Computed values

CsSn2IBr4 in I4/mcm was studied in r2SCAN meta-GGA, where its ε_elec from r2SCAN equals 4.75.
W3Re in Pm-3n was studied in r2SCAN meta-GGA, where its magnetic moment per atom equals 0.00 μ_B/atom.
Within r2SCAN meta-GGA, AlHf4N3 in P63/mmc is found to have a volume of 13.6 Å^3/atom.
Ca5MgSe in R3m was studied in r2SCAN meta-GGA, where its density equals 1.97 g/cm^3, its decomposition energy (negative if stable) equals 119 meV per atom, its atomization energy per atom equals 2.67 eV atom⁻¹ and its DOS(E_F) equals 0.50 per eV per atom.
KHgBi in P3m1 was studied in r2SCAN+rVV10, where its density equals 6.81 g/cm^3, its decomposition energy (negative if stable) equals 22 meV per atom, its atomization energy per atom equals 1.74 eV atom⁻¹ and its DOS(E_F) equals 0.06 per eV per atom.
Within r2SCAN+rVV10, SrMgSi in Pnma is found to have a density of 3.08 g/cm^3 and an atomization energy per atom of 3.34 eV atom⁻¹.
CsLaO2 in P63/mmc was studied in r2SCAN meta-GGA, where its ion-clamped dielectric constant equals 3.85, its lowest optical phonon frequency equals 33 cm-1 and its highest phonon frequency equals 449 cm-1.
CsLiHf2S5 in C2/m was studied in r2SCAN+rVV10, where its static dielectric constant equals 17.0.
Sr6N3HI2 in P-3m1 was studied in DD-r2SCANH with spin-orbit coupling, where its calculated E_gap equals 3.45 eV.
La3BiO6 in P-3m1 was studied in HSE06, of the electrons alone, at long wavelengths, where its optical anisotropy Δn equals 0.037 and its optical refractive index equals 2.191.
LiAl2SbSe2 in I-4m2 was studied in HSE06 hybrid DFT, where its calculated min. direct gap equals 1.61 eV.
Within r2SCAN+rVV10, BaTa2S4 in Pmm2 is found to have a density of 6.82 g/cm^3 and an atomization energy per atom of 6.10 eV atom⁻¹.
Within r2SCAN meta-GGA, MgTa2C in P6_3/mmc is found to have a ΔE_f of -0.35 eV atom⁻¹.
Within r2SCAN, from the optical spectrum, Li5Pt3Sb3 in I-4m2 is found to have an ω_p,intra of 6.21 eV.
SbSeI in Pnma was studied in r2SCAN meta-GGA, where its maximum eigenvalue of the hole effective-mass tensor equals 1.37 m_0, its splitting between the top two valence bands at the VBM equals 0.09 eV, its minimum CB to CB+1 separation ΔE_min around the CBM equals 0.00 eV, its smallest energy separation to the next band among states near the valence band maximum equals 0.00 eV and its average effective mass of the heavier carrier (r2SCAN) equals 1.06 m_0.
RbBr2F in Pmc2_1 was studied in r2SCAN meta-GGA, where its ΔE_f equals -1.45 eV atom⁻¹.
SmMgCuAs2 in P3m1 was studied in r2SCAN meta-GGA, where its volume equals 21.9 Å^3/atom.
Experimentally, LiNO3 (R-3c) has a highest zone-centre phonon of 1385 cm⁻¹ (single crystal, polarized Raman spectroscopy). LiNO3 in R-3c was studied in r2SCAN meta-GGA (remark: without LO-TO splitting), where its ω_max(Γ) equals 1405 cm-1.
As measured, NbH2 (Fm-3m) has a volume of 7.92 Å³/atom (diffraction). NbH2 in P63mc was studied in r2SCAN meta-GGA, where its volume equals 7.8 Å^3/atom.
Experimentally, CdPtF6 (R-3) has a density of 6.28 g/cm³ (LiSbF6 type, powder). Within r2SCAN meta-GGA, CdPtF6 in R-3 is found to have a density of 6.34 g/cm^3, a decomposition energy (negative if stable) of -87 meV per atom and an atomization energy per atom of 3.43 eV atom⁻¹.
ThPo in Pm-3m was studied in r2SCAN meta-GGA, where its resistivity ρ at 300 K equals 9.9 μΩ·cm.
When GaAs (cubic, F-43m) is measured, the band gap is 1.42 eV (direct). wurtzite GaAs was studied in DD-RSH-CAM with spin-orbit coupling, where its calculated E_gap equals 1.45 eV.
Ag3S8 in R-3 was studied in r2SCAN meta-GGA, where its density equals 4.22 g/cm^3, its atomization energy per atom equals 2.90 eV atom⁻¹ and its DOS(E_F) equals 0.684 per eV per atom.
BiAlB2S6 in P1 was studied in r2SCAN meta-GGA, where its ion-clamped dielectric constant equals 5.13.